First-principles data

| Crystal | Space group | System | Theory | Remark | Result | experimental value |
|---|---|---|---|---|---|---|
| Al8C3N4 | R-3m | In substituting for Al (next to 1 N), 1 in 24 | rev-vdW-DF2 | - | N(E) within ~0.4 eV of E_F 0.099 states/eV per atom | - |
| (001) CoGeTe surface | #61 | d_slab = 11.0 Å | GGA-PBEsol | - | electron affinity (EA) 4.8 eV | - |
| Mg₂Zn₃STe₄ | #160 | - | DFT-LDA | without LO-TO splitting | top zone-centre optical mode 368 cm-1 | - |
| (100) InPS₂Se₂ surface | #5 | d_slab = 11.8 Å | DFT-LDA | doubtful: it includes the strain energy of another functional's geometry | γ_surf 0.4 J/m2 | - |
| Rh₂ZnB | #11 | neutral Rh-on-Zn antisite defect (RhZn), 32-atom host supercell | HSE06 hybrid DFT | - | N(E) within ~0.4 eV of E_F 0.284 states/eV per atom | - |
| ZrS₂Br₂ | #12 | atomically thin sheet, 3-layer | HSE06+D3 | - | electron affinity (EA) 4.3 eV | - |
| (110) Zn₂SnSiN₄ surface | #31 | d_slab = 8.4 Å | HSE06 hybrid DFT | - | E_vac − E_VBM 5.3 eV | - |
| LiSr2Fe2N3 | C2/c | - | PBEsol+DMFT | - | max. long-lived d moment (PM state) 2.166 Bohr magnetons; largest instantaneous d-shell magnetic moment 2.534 Bohr magnetons | - |
| RuCu₄Ni₄ | #139 | - | MACE-MPA-0 (machine-learned potential) | - | average volume per atom 12 Å3/atom | - |
| ordered In₀.₂Al₀.₈N | #82 | - | HSE06 hybrid DFT | - | calculated largest spacing between adjacent energy levels near the Fermi level 4.158 eV; calculated energy gap between occupied and unoccupied states 4.158 eV | In0.2Al0.8N (alloy, P63mc): band gap = 4.44 eV (film, in the basal plane, 300 K, spectroscopic ellipsometry) |
| (001) chromium tetraphosphide surface | #15 | d_slab = 10.6 Å | GGA-PBEsol | - | N(E) within ~0.2 eV of E_F 0.348 states/eV per atom; spin polarization around the Fermi energy 14.35 %; largest on-site spin moment 1.172 Bohr magnetons | - |
| CdZn3S3Te | Cm | Bi substituting for S (site 3 of 3), 1 in 12 | r2SCAN meta-GGA | - | calculated largest spacing between adjacent energy levels near the Fermi level 0.519 eV; calculated energy gap between occupied and unoccupied states 0.000 eV | - |
| Au3CuIn | P21/c | (001) surface, 16.6 Å film | GGA-PBEsol | - | work function Φ 4.6 eV | - |
| Pt₂Ni₃Cu₅ | #187 | Au-for-Pt substitution (AuPt), 25% Au-doped | v2-sregTM | - | N(E) within ~0.4 eV of E_F 0.933 states/eV per atom; largest on-site spin moment 0.242 Bohr magnetons | - |
| MgHfZr₆ | #123 | neutral Mg-on-Zr antisite defect (MgZr) (next to 4 Hf and 8 Zr), 32-atom host supercell | r2SCAN-L | - | N(E) within ~0.4 eV of E_F 1.217 states/eV per atom | - |
| Y₂ScNiCu₂Al₃ | #38 | - | OFR2 | - | N(E) within ~0.4 eV of E_F 0.710 states/eV per atom | - |